Formula & Symmetry & System & lab value & Method & Remark & Result \\
\hline
rhombohedral HfSn$_{3}$S$_{7}$Se & R3m & (0001)-plane biaxial strain: -2.4%, cell clamped out of plane & - & MACE-MPA-0 (machine-learned potential) & - & energy relative to the unstrained cell 8.989 meV/atom; mean in-plane stress, positive in tension -2.651 GPa \\
orthorhombic SiTe & Cmc2$_{1}$ & under uniaxial strain of +1.5% in the [001] direction & - & rev-vdW-DF2 & doubtful & hole mass (harmonic mean over directions) 0.347 m_e \\
trigonal intermetallic Mn$_{3}$Fe$_{2}$Pd & P3m1 & - & - & r²SCAN & not the ground state & density of states within about 0.2 eV of the Fermi level 0.835 states/eV per atom; spin polarisation near the Fermi level -62.74 %; shear modulus (Hill average) 39.26 GPa; Young's modulus (Hill average) 104.3 GPa; elastic constant C11 193.1 GPa; elastic constant C12 63.53 GPa \\
cubic VGaF$_{3}$ (vanadium gallium fluoride) & Pm$\bar{3}$m & - & - & r²SCAN & - & net magnetic moment 0.00 μB/atom \\
KBiSTe & R3m & - & - & optPBE-vdW & - & formation energy -0.80 eV/atom \\
monoclinic intermetallic Fe$_{3}$Ni$_{7}$ & C2/m & (001)-plane biaxial strain: +4.5%, cell clamped out of plane & - & PBEsol & doubtful: the average over energy may be far from the value at the Fermi level itself, and can even change the other way & density of states within about 0.2 eV of the Fermi level 0.890 states/eV per atom \\
Li2ZnSiTe4 & I-4 & - & - & PBEsol & - & bulk modulus 31 GPa \\
chrysene (C$_{18}$H$_{12}$) & - & - & optical gap = 3.3 eV (20 K, transmission EELS) & MGGAC & - & calculated smallest direct gap 2.799 eV \\
monoclinic BeCdHg$_{4}$Zn$_{2}$Te$_{8}$ & Cm & pressurized to 2 GPa & - & HSE06 & - & calculated smallest direct gap 0.889 eV \\
orthorhombic Nb$_{2}$SnVS$_{8}$ (niobium tin vanadium sulfide) & Pmm2 & - & - & HSE06+D3(BJ) & doubtful: it includes the strain energy of another functional's geometry & formation energy -0.89 eV/atom \\
C10H10Cl2N2Pd & C2/m & - & - & HSE06 & doubtful: it includes the strain energy of another functional's geometry & formation energy -0.15 eV/atom \\
tetragonal intermetallic Cd$_{5}$Cu$_{3}$ & I4mm & - & - & PET-MAD-S 1.6 (machine-learned potential) & - & bulk modulus 79 GPa \\
Cs5CoSO2 & P4/mmm & - & - & PBEsol+DMFT & - & largest lasting moment of a d shell in the paramagnet 1.987 μB; largest instantaneous moment of a d shell 2.113 μB \\
monoclinic MgCo$_{2}$O$_{3}$ (magnesium cobalt oxide) & C2/m & - & - & PBEsol+DMFT & - & largest lasting moment of a d shell in the paramagnet 2.873 μB; largest instantaneous moment of a d shell 2.895 μB \\
cubic intermetallic Rh$_{7}$Zn & Fm$\bar{3}$m & - & - & PBEsol & - & shear modulus (Hill average) 139.8 GPa; Young's modulus (Hill average) 357.7 GPa; elastic constant C11 397.8 GPa; elastic constant C12 206.4 GPa; elastic constant C44 180.2 GPa; Poisson's ratio (Hill average) 0.279 \\
orthorhombic Cu$_{2}$InBSe$_{4}$ & Fmm2 & - & - & r²SCAN & - & onset of strong absorption (10 per μm) 1.626 eV; reflectance at 589 nm 26.41 %; refractive index at 589 nm 2.987; extinction coefficient at 589 nm 0.583; refractive index at 193 nm 2.198; extinction coefficient at 193 nm 1.663 \\
hexagonal intermetallic YNi$_{2}$Ga & P6$_{3}$/mmc & - & - & r²SCAN & - & volume 16.3 Å³/atom \\
tetragonal PbWF$_{6}$ (lead tungsten fluoride) & I4/m & - & - & MACE-MPA-0 (machine-learned potential) & doubtful & lowest optical phonon at the zone centre (negative if imaginary) 26.03 cm⁻¹ \\
rhombohedral GaAl$_{3}$P$_{3}$Bi & R3m & - & - & HSE06 & - & calculated band gap 0.79 eV \\
orthorhombic La$_{4}$GeZrO$_{10}$ & Amm2 & lattice fixed to that of La$_{4}$HfZrO$_{10}$ & - & r²SCAN & - & onset of strong absorption (10 per μm) 4.684 eV; reflectance at 589 nm 11.73 %; refractive index at 589 nm 2.042; extinction coefficient at 589 nm 0.000; refractive index at 193 nm 2.313; extinction coefficient at 193 nm 1.051 \\
rhombohedral intermetallic MgScAu$_{4}$Zn$_{2}$ & R3m & R3m configuration, 75% heteroatomic pairs & - & MACE-MPA-0 (machine-learned potential) & - & transverse speed of sound in a polycrystal 1.297 km/s; elastic Debye temperature 168.5 K \\
Lu3S4 & C2/m & - & - & r²SCAN & - & mean distance from the Lu site to its 6 nearest neighbours 2.682 Å \\
hexagonal BaNiS$_{3}$ (barium nickel sulfide) & P6$_{3}$/mmc & lattice fixed to that of BaPdS$_{3}$ & - & LDA & - & density of states within about 0.2 eV of the Fermi level 0.255 states/eV per atom \\
monoclinic SrZn$_{5}$Te$_{6}$ (strontium zinc telluride) & C2/m & - & - & HSE06 & - & calculated smallest direct gap 1.221 eV \\
triclinic intermetallic Hf$_{2}$Ga$_{3}$ & P$\bar{1}$ & - & - & r²SCAN & - & formation energy -0.34 eV/atom \\
Cu2HgTiSeTe3 & Cm & - & - & N12 & - & density of states within about 0.2 eV of the Fermi level 0.095 states/eV per atom \\
orthorhombic intermetallic Ni$_{5}$Cu$_{2}$Al$_{7}$ & Cmmm & - & - & r²SCAN & - & density of states within about 0.4 eV of the Fermi level 0.305 states/eV per atom \\
tetragonal Sr$_{2}$Zn$_{4}$GeSi$_{3}$ & P$\bar{4}$m2 & - & - & r²SCAN & - & formation energy -0.34 eV/atom \\
trigonal RbHgTlCl$_{6}$ (rubidium mercury thallium chloride) & P312 & - & - & PET-OMAD-S (machine-learned potential) & - & bulk modulus 15 GPa \\
CCl4 & I-42m & - & - & DD-r²SCANH+SOC & - & calculated smallest direct gap 8.796 eV; median energy of the optical transitions 15.82 eV \\
Ga4AlAs2Sb3 & Imm2 & - & - & LDA & doubtful: it includes the strain energy of another functional's geometry & formation energy -0.20 eV/atom \\
GeSb2S4 & R3m & - & - & LDA & doubtful: it includes the strain energy of another functional's geometry & formation energy -0.37 eV/atom \\